Calculated properties

According to GGA-PBEsol, RuCo3Si8 [C2/m] (at 4.5 GPa) has an a-axis length of 12.51 Å, a lattice parameter b of 3.748 Å, a cell length c of 6.599 Å, a mass density of 5.449 g cm⁻³, a mean nearest-neighbour distance of 2.287 Å and a shortest Co–X distance (X in the first shell) of 2.263 Å.
According to PBE+D3(BJ), WSSe [R3m] (biaxially strained by -0.75% in the (0001) plane) has an elastic strain energy of 1.830 meV per atom and an average in-plane stress (tensile positive) of -2.045 GPa.
Measurements on Be4TeO7 (F-43m) at ambient pressure find a = 7.577 Å (diffraction). Measurements on Be4TeO7 (cubic, F-43m) at ambient pressure find a density of 4.2 g/cm³ (powder, measured density). According to GGA-PBEsol, Be4TeO7 [F-43m] (P = 3 GPa) has an a-axis length of 7.566 Å, a mass density of 4.226 g cm⁻³, a mean nearest-neighbour distance of 1.646 Å, a shortest Te–X distance (X in the first shell) of 1.924 Å, a maximum distance from Te to its first-shell neighbors of 1.924 Å and a ΔV/V_0 of -1.500 %.
According to GGA-PBEsol, Y2Mn2S7 [Fd-3m] (magnetic ordering: ferromagnetic) has a V/N of 19.3 Å^3/atom.